* fcc Ag: GGA-PBEsol electron-phonon coupling constant λ 0.122, mean free path of electrons at 300 K 52.59 nm [experiment: electron–phonon coupling constant = 0.1 (point-contact (transport-like) lambda, free-electron model, point-contact spectroscopy)]
* rock-salt HfC (Fm-3m), (110)-plane biaxial strain: +1%: GGA-PBEsol electron-phonon coupling constant λ 0.182, mean free path of electrons at 300 K 22.77 nm
* Pt (Fm-3m): r²SCAN (remark: doubtful) electron-phonon coupling constant λ 0.686 [experiment: electron–phonon coupling constant = 0.6 (empirical, from tunnelling, Tc and specific heat)]
* cubic TiC, external pressure of 6 GPa: GGA-PBEsol electron-phonon coupling constant λ 0.189, mean free path of electrons at 300 K 24.43 nm
* rock-salt YS: r²SCAN electron-phonon coupling constant λ 0.744, mean free path of electrons at 300 K 4.010 nm
* face-centered cubic Pd, external pressure of 4 GPa: r²SCAN electron-phonon coupling constant λ 0.374, mean free path of electrons at 300 K 8.296 nm
* rock-salt LaTe (Fm-3m), external pressure of 3 GPa: GGA-PBEsol (remark: doubtful) electron-phonon coupling constant λ 0.419
* body-centered cubic Mo, +3% [001]/[110] shear strain: GGA-PBEsol electron-phonon coupling constant λ 0.432, mean free path of electrons at 300 K 12.61 nm [experiment: Mo (bcc, Im-3m): electron–phonon coupling constant = 0.41 (by McMillan's formula, Coulomb pseudopotential taken as 0.13)]
* CrB-type NiB: GGA-PBEsol electron-phonon coupling constant λ 0.224, mean free path of electrons at 300 K 11.65 nm
* face-centered cubic Ir: r²SCAN electron-phonon coupling constant λ 0.430, mean free path of electrons at 300 K 8.495 nm [experiment: electron–phonon coupling constant = 0.33 (by McMillan's formula, from Tc and Debye temperature with mu* = 0.13)]
* rock-salt ScS (Fm-3m): GGA-PBEsol (remark: doubtful) electron-phonon coupling constant λ 0.781 [experiment: electron–phonon coupling constant = 0.61 (rocksalt, ceramic, by McMillan's formula, specific heat with McMillan formula)]
* Hf2Si (I4/mcm): GGA-PBEsol electron-phonon coupling constant λ 0.248, mean free path of electrons at 300 K 9.328 nm
* beta-brass (CuZn), external pressure of 12 GPa: GGA-PBEsol electron-phonon coupling constant λ 0.246, mean free path of electrons at 300 K 21.34 nm
* NbH2 (Fm-3m), on the lattice of VH2: r²SCAN electron-phonon coupling constant λ 0.393, mean free path of electrons at 300 K 11.83 nm
* cubic ReO3: r²SCAN (remark: doubtful) electron-phonon coupling constant λ 0.216, mean free path of electrons at 300 K 24.36 nm
* CsCl-type ScAg: GGA-PBEsol electron-phonon coupling constant λ 0.385, mean free path of electrons at 300 K 4.933 nm